According to evGW0@r²SCAN, CoGe2F6 (P-1) has a theoretical band gap of 6.26 eV. At the LMBJ level, Hg2InAlCl4 (Cm) shows a hole eff. mass (directional harmonic avg.) of 0.181 m_e. According to LDA, monoclinic sulfur (C2/m, no. 12) (at 4 GPa) (remark: doubtful: the gap is so narrow that the bands may be crossed or inverted) has a theoretical minimum direct band gap of 0.890 eV. At the HSE level, cubic Mo6PbSn (Pm-3, no. 200) shows a DOS within ~0.2 eV of E_F of 0.419 states/eV per atom. At the r²SCAN+rVV10 level, tetragonal Cl4CoCu2 (I-42m, no. 121) (remark: doubtful: it includes the strain energy of another functional's geometry) shows a formation energy from the elements of -0.78 eV atom⁻¹. At the GGA-PBEsol level, rhombohedral Al2C3Fe5 (R-3m, no. 166) shows a formation energy from the elements of -0.04 eV atom⁻¹. According to HSE, orthorhombic BiCaPd6 (Cmmm, no. 65) (Cmmm configuration) (remark: doubtful: it includes the strain energy of another functional's geometry) has an energy relative to the P4/mmm ordering of -16.38 meV per atom. At the GGA-PBEsol level, NaCl (R3m) (-3% biaxial strain in the (11-20) plane) shows a cell volume per atom of 28.8 Å^3/atom. Experimentally, unstrained NaCl (Fm-3m) has a volume of 22.43 Å³/atom (diffraction). At the r²SCAN level, orthorhombic HfN2Zr (Pmmn, no. 59) shows a formation energy from the elements of -2.00 eV atom⁻¹. At the HSE level, tetragonal C6La3Ni2 (I4/mmm, no. 139) shows a formation energy from the elements of 0.90 eV atom⁻¹. At the MS2 level, trigonal GaHSiSr (P3m1, no. 156) (ε_biax = +1.2% in the (10-10) plane) shows an effective mass of electrons of 0.27 m_e. At the PBEsol+DMFT level, Heusler-type trimanganese silicide (ε_biax = -0.5% in the (001) plane) shows a theoretical band gap of 0.00 eV. In experiments on unstrained Mn3Si (Fm-3m), the band gap is 0 eV (metallic, no gap).